- TiTaGaC (P-3m1), biaxially strained by +3% in the (0001) plane: DFT-PBEsol (remark: without LO-TO splitting) top zone-centre optical mode 666 cm-1
- SiO2 (I-42d), uniaxial strain ε = +2% along [110]: r2SCAN+D3(BJ) (remark: without LO-TO splitting) top zone-centre optical mode 1128 cm-1; vs observed: unstrained SiO2 (rutile (stishovite), P42/mnm): highest zone-centre phonon 967 cm⁻¹ (Raman scattering)
- TaMo5 (P2/m): DFT (r2SCAN) (remark: without LO-TO splitting) top zone-centre optical mode 276 cm-1
- CuBC4N4 (P-43m), uniaxial strain ε = -1.5% along [001]: DFT (r2SCAN) (remark: without LO-TO splitting) top zone-centre optical mode 2315 cm-1
- Pd2B (Pnnm), biaxially strained by -3.6% in the (100) plane: DFT (r2SCAN) (remark: without LO-TO splitting) top zone-centre optical mode 611 cm-1
- KSrHgSb (F-43m): DFT (r2SCAN) (remark: without LO-TO splitting) top zone-centre optical mode 137 cm-1
- Hg5SSeTe3 (R3m), uniaxial strain ε = -2% along [0001]: Stillinger-Weber (force field) (remark: without LO-TO splitting) top zone-centre optical mode 319 cm-1
- BaMgAsBr (P4/nmm), under biaxial strain of +2% in the (110) plane, other dimensions fixed: DFT-PBEsol (remark: without LO-TO splitting) top zone-centre optical mode 258 cm-1
- CrB-type NbB: hybrid DFT (HSE06) (remark: without LO-TO splitting) top zone-centre optical mode 613 cm-1
- InGa2N2As (P3m1), +1.2% biaxial strain in the (10-10) plane: DFT-PBEsol (remark: without LO-TO splitting) top zone-centre optical mode 611 cm-1
- SrMg2Bi2 (I4/mmm): DFT (r2SCAN) (remark: without LO-TO splitting) top zone-centre optical mode 251 cm-1
- KZnSb (F-43m): PET-OMat-S (machine-learned potential) (remark: without LO-TO splitting) top zone-centre optical mode 163 cm-1
- B5Bi2As2Sb (R3m), +2% biaxial strain in the (0001) plane, other dimensions held: DFT (r2SCAN) (remark: without LO-TO splitting) top zone-centre optical mode 647 cm-1
- Ca3Ga2As4 (C2/c): DFT-PBEsol (remark: without LO-TO splitting) top zone-centre optical mode 263 cm-1
- Fe4HfSi3 (P4/mmm): DFT-PBEsol (remark: without LO-TO splitting) top zone-centre optical mode 436 cm-1
- B1 NaH: PET-OMAD-S (machine-learned potential) (remark: without LO-TO splitting) top zone-centre optical mode 481 cm-1; vs observed: highest zone-centre phonon 500.3 cm⁻¹ (powder, zone-centre TO phonon)